[SevenNet-l3i5 (machine-learned potential)] Sr4CaTe5 [R-3m, #166]: bulk modulus = 33 GPa
[PBEsol+D3(BJ)] KAlSe2 [I4/mcm, #140]: bulk modulus = 34 GPa
[HSE] AlRuNi2C [P4/mmm]: bulk modulus = 244 GPa
[HSE] ScPt6Cd [P4/mmm, #123], same cell size and shape as ScPt6Zn: bulk modulus = 263 GPa
[SevenNet-0 (machine-learned potential)] CaMgCu2Al2 [P-3m1, #164]: bulk modulus = 63 GPa
[PET-OMat-S (machine-learned potential)] NbCr6Ge6 [P6/mmm, #191]: bulk modulus = 166 GPa
[PET-OMat-S (machine-learned potential)] Mg4Pd3Cu [R-3m]: bulk modulus = 86 GPa
[MACE-MPA-0+D3(BJ) (machine-learned potential)] Ga6NP3As2 [Pm, #6]: bulk modulus = 83 GPa
[r²SCAN] NiAs-type PdTe: bulk modulus = 105 GPa
[GGA-PBEsol] Lu2ZnGe2 [Immm, #71]: bulk modulus = 89 GPa
[r²SCAN] Mg2Cd2Se3Te [C2, #5]: bulk modulus = 48 GPa
[r²SCAN] CdHgSe2 [R3m, #160]: bulk modulus = 51 GPa
[PET-OMat-S (machine-learned potential)] CrRuIrGa [R3m, #160]: bulk modulus = 233 GPa
[PET-OMat-S (machine-learned potential)] K2BaCd2Se4 [C2/m, #12]: bulk modulus = 17 GPa
[PET-MAD-S 1.6 (machine-learned potential)] V12SnAs3 [Fm-3, #202]: bulk modulus = 186 GPa
[HSE] MoP2 [Cmc21, #36]: bulk modulus = 196 GPa; vs experiment: bulk modulus = 238 GPa (equation-of-state fit to compression data)
[PET-OMat-S (machine-learned potential)] SnGe5C2 [Pmm2, #25]: bulk modulus = 83 GPa
[rVV10] C42H24N16O2 [P-1, #2]: bulk modulus = 16 GPa
[GGA-PBEsol] Rb2NaSbO4 [I-4, #82], same cell size and shape as K2NaSbO4: bulk modulus = 43 GPa
[MACE-MPA-0 (machine-learned potential)] Ni4Pd3In3 [P2/m, #10]: bulk modulus = 107 GPa
[PBEsol+D3(BJ)] Cs2KAsF6 [Fm-3m, #225]: bulk modulus = 43 GPa
[GGA-PBEsol] MgLi2SnS4 [I-42m]: bulk modulus = 41 GPa
[GGA-PBEsol] Ta5WCo6 [Immm, #71]: bulk modulus = 252 GPa
[r²SCAN] Rb2CaCl2I2 [I4/mmm, #139]: bulk modulus = 17 GPa